{"compound": "metallic silver (Ag)", "space_group": "Im-3m", "method": "revPBE", "density of states within about 0.2 eV of the Fermi level [states/eV per atom]": 0.284, "mean Fermi velocity [10⁵ m/s]": 14.04}
{"compound": "PtCu3", "space_group": "Pm-3m", "system": "on the lattice of PtNi3", "method": "r2SCAN", "density of states within about 0.2 eV of the Fermi level [states/eV per atom]": 0.393}
{"compound": "Ga3PAs2", "space_group": "Imm2", "method": "HSE06+D4", "calculated smallest direct gap [eV]": 1.849}
{"compound": "Cr4ZnGeC2", "space_group": "P-6m2", "method": "LDA", "density of states within about 0.2 eV of the Fermi level [states/eV per atom]": 0.822}
{"compound": "Ti2HgC2", "space_group": "P4mm", "method": "PBEsol", "density of states within about 0.2 eV of the Fermi level [states/eV per atom]": 0.291}
{"compound": "La2Ag3Cu3Al4", "space_group": "Amm2", "system": "+1.6% uniaxial strain parallel to [010]", "method": "r2SCAN", "longest distance from Ag to its first shell of neighbours [Å]": 3.221, "mean transverse strain [%]": -0.452}
{"compound": "Li8HfO6", "space_group": "R-3", "system": "using the Li8CeO6 cell parameters", "method": "HSE06", "calculated smallest direct gap [eV]": 6.646}
{"compound": "ordered Cd0.5Zn0.5Se0.5S0.5", "space_group": "Pmm2", "system": "under biaxial strain of -3% in the (001) plane", "method": "PBE+D4", "volume [Å³ per atom]": 23}
{"compound": "HfNbV2O8", "space_group": "P2", "system": "FM state", "method": "r2SCAN", "remark": "doubtful: it includes the strain energy of another functional's geometry", "energy of formation [eV per atom]": -3.0}
{"compound": "Ga3As2Sb", "space_group": "Imm2", "method": "HSE06@PBE", "calculated smallest direct gap [eV]": 0.745}
{"compound": "ReVS3Te", "space_group": "P3m1", "method": "PBE+D3(BJ)", "volume [Å³ per atom]": 18}
{"compound": "hcp elemental cadmium", "system": "under biaxial strain of -1% in the (0001) plane", "method": "AM05", "volume [Å³ per atom]": 20, "experiment": "unstrained Cd (P63/mmc): volume = 21.59 Å³/atom (diffraction)"}
{"compound": "BiSbSTe2", "space_group": "R3m", "method": "PBE+D3(BJ)", "volume [Å³ per atom]": 29}
{"compound": "NaCa2Co3O6", "space_group": "Fmmm", "method": "PBE+U", "net moment [μB per atom]": 0.0}
{"compound": "Mo2GaC MAX phase", "space_group": "P6_3/mmc", "method": "PET-OMAD-S (machine-learned potential)", "volume [Å³ per atom]": 13}
{"compound": "SrCaVO4", "space_group": "I4mm", "system": "shear strain of +4.5% between the [110] and [001] directions", "method": "PBE", "density of states within about 0.2 eV of the Fermi level [states/eV per atom]": 0.303, "spin polarisation near the Fermi level [%]": 81.84, "largest spin moment on one atom [μB]": 0.731}
{"compound": "ordered PbSi0.5Ge0.5N2", "space_group": "P3m1", "system": "(0001) biaxial strain, ε_∥ = +2%, ε_⊥ = 0", "method": "PBE+D3(BJ)", "energy relative to the unstrained cell [meV/atom]": 11.19, "mean in-plane stress, positive in tension [GPa]": 5.393}
{"compound": "NaO4I", "space_group": "I41/a", "system": "-1.2% uniaxial strain along [110]", "method": "HSE06@PBE", "calculated smallest direct gap [eV]": 4.009}
{"compound": "Sc5GaN6", "space_group": "C2/m", "method": "PBEsol", "volume [Å³ per atom]": 11}
{"compound": "NbAl12", "space_group": "Im-3", "method": "SevenNet-0 (machine-learned potential)", "volume [Å³ per atom]": 17}
{"compound": "zinc-blende cadmium(II) telluride", "space_group": "F-43m", "method": "r2SCAN", "shear modulus (Hill average) [GPa]": 14.43, "Young's modulus (Hill average) [GPa]": 38.74, "elastic constant C11 [GPa]": 52.45, "elastic constant C12 [GPa]": 35.23, "elastic constant C44 [GPa]": 20.40, "experiment": "shear modulus = 14 GPa (polycrystal, 298 K), Young's modulus = 37 GPa (zincblende), C11 = 53.8 GPa (single crystal, 300 K), C12 = 37.4 GPa (zinc blende, 298 K), C44 = 20.4 GPa (cubic)"}
{"compound": "Sr2Cu3InO7", "space_group": "Pmmm", "system": "P = 4 GPa", "method": "PBEsol+D3(BJ)+U", "density of states within about 0.4 eV of the Fermi level [states/eV per atom]": 0.250}
{"compound": "rubidium tin tribromide (RbSnBr3)", "space_group": "Pm-3m", "method": "PET-OMat-S (machine-learned potential)", "bulk modulus [GPa]": 19}
{"compound": "ordered Ba0.5Sr0.5Hf0.5Ti0.5O3", "space_group": "F-43m", "system": "P = 20 GPa", "method": "HSE06", "calculated smallest direct gap [eV]": 4.282}
{"compound": "TaMoTe4", "space_group": "P-6m2", "method": "r2SCAN+rVV10", "density of states within about 0.2 eV of the Fermi level [states/eV per atom]": 0.499}
{"compound": "Li3WCl6", "space_group": "Fm-3m", "method": "PET-MAD-S 1.6 (machine-learned potential)", "energy of formation [eV per atom]": -1.2}
{"compound": "CoNi3", "space_group": "R-3m", "method": "PBEsol", "lattice constant a [Å]": 2.445, "lattice constant c [Å]": 24.06, "density [g/cm³]": 9.397, "mean distance to the nearest neighbour [Å]": 2.442, "shortest distance from Ni to its first shell of neighbours [Å]": 2.441, "longest distance from Ni to its first shell of neighbours [Å]": 2.464}
{"compound": "beryllium (Be)", "space_group": "P6_3/mmc", "system": "P = 4 GPa", "method": "PBEsol", "remark": "without LO-TO splitting", "top optical phonon [cm⁻¹]": 728}
{"compound": "tetragonal strontium titanium trioxide", "space_group": "I4/mcm", "system": "+2% strain along [001], no Poisson relaxation", "method": "r2SCAN", "energy relative to the unstrained cell [meV/atom]": 4.759, "uniaxial stress, positive in tension [GPa]": 6.220}
{"compound": "ZrMoCS", "space_group": "P-6m2", "system": "using the TiMoCS cell parameters", "method": "PW91", "density of states within about 0.2 eV of the Fermi level [states/eV per atom]": 0.440}
{"compound": "C36 TiCo2", "space_group": "P6_3/mmc", "system": "-1% uniaxial strain parallel to [0001]", "method": "PBEsol", "mean transverse strain [%]": 0.272}
{"compound": "V2PbGe", "space_group": "Pmmm", "method": "WC", "remark": "doubtful: it includes the strain energy of another functional's geometry", "energy of formation [eV per atom]": 0.4}